DFT results

## β-tin germanium
DFT-PBEsol results
mean atomic volume: 18.3 Å³ per atom
observed: Ge (Fd-3m): volume 22.64 Å³/atom (298 K, diffraction)

## ordered Sn₀.₅Si₂.₅Ge₂C (Pm), (001) in-plane biaxial strain of -1%
DFT-PBEsol results
mean atomic volume: 17.4 Å³ per atom

## Ca2AgSn (Amm2), +1.2% biaxial strain in the (100) plane
DFT-PBEsol results
mean atomic volume: 27.6 Å³ per atom

## TiO₂ (titanium(IV) oxide) (P6₂22), (112̄0) in-plane biaxial strain of -3%
DFT-PBEsol results
mean atomic volume: 19.3 Å³ per atom
observed: unstrained TiO2 (P42/mnm): volume 10.40 Å³/atom (diffraction)